DFT results

SevenNet-l3i5 (machine-learned potential) predicts that Sc5InN6 [C2/m] has a frequency of the lowest Γ-point optical mode (negative values denote imaginary frequencies) of 124.9 1/cm. MACE-MPA-0 (machine-learned potential) gives the (100) surface of WPt3 [I4/mmm] (9.8 Å film) a surface energy γ of 2.21 J/m2. DFT (PBEsol) predicts that the (100) surface of GeSiO4 [Cmmm] (thickness t = 9.1 Å) has an ionization potential (IP) of 7.79 eV. DFT (PBEsol) gives a neutral V_Pb center in Li3Pb [Fm-3m] (32-atom supercell, Pb-rich conditions) an E_form of 1.43 eV. DFT (PBE) gives a neutral O_i center in CuS2 [Pa-3] (24 atoms per supercell) a greatest distance moved by any host atom of 0.475 Å. DFT (PBE) predicts that the (110) surface of orthorhombic tridymite (SiO2) [C2221] (8.8 Å film) has a calculated lowest direct band-gap energy E_dir of 2.616 eV. Measurements on bulk SiO2 (P42/mnm) find an optical gap of 8.75 eV (single crystal, 290 K, optical absorption threshold). DFT (r2SCAN) predicts that a neutral V_N center (next to 1 Hf, 3 Ti and 2 Zr) in HfZrTi2N4 [I-4m2] (relative to the pure elements, supercell of 32 atoms) (remark: doubtful: it includes the strain energy of another functional's geometry) has an E_form of 3.35 eV. DFT (PBE) gives α-CdSO4 a volume per atom of 13.0 Å³/atom. In experiments on it, the volume is 12.12 Å³/atom (diffraction). DFT (LDA) predicts that Na2CdPb [F-43m] has a density of states within about 0.4 eV of the Fermi energy of 0.217 states/eV per atom. DFT (PBE) gives an isolated sheet of TaWS4 a work function of 5.83 eV. SevenNet-0 (machine-learned potential) predicts that a N_O center in OsO3 [Pm-3m] (1/24 substitution) has a substitutional energy of 2.92 eV. DFT (PBEsol) gives ThIrCd [P-62m] a volume per atom of 21.7 Å³/atom.